Crystal  Space group  Case  Functional  V/N [Å^3/atom]  expt.
N-Nb2O5  C2/m  -  r2SCAN  14.1  Nb2O5 (C2/c): volume = 11.91 Å³/atom (diffraction)
MgScZr  I4mm  -  MACE-MPA-0 (machine-learned potential)  23.1  -
Sr2HfNbSe6  P4/mmm  -  r2SCAN  27.0  -
Pb₃Zn₃SeTe₅  P2/m  -  LDA  26.7  -
TiNbZn₄  F-43m  ε_biax = -1.5% in the (001) plane  r2SCAN  14.4  -
B₄SbAsP₂  Pm  -  PBEsol  13.5  -
Ba2InTe4  P21/m  +2% biaxial strain in the (001) plane  r2SCAN  39.8  -
hexagonal delafossite ScCuO₂  -  [0001] axis strained uniaxially by +0.75%  PBEsol  12.6  unstrained ScCuO2 (P63/mmc): volume = 12.79 Å³/atom (300 K, diffraction)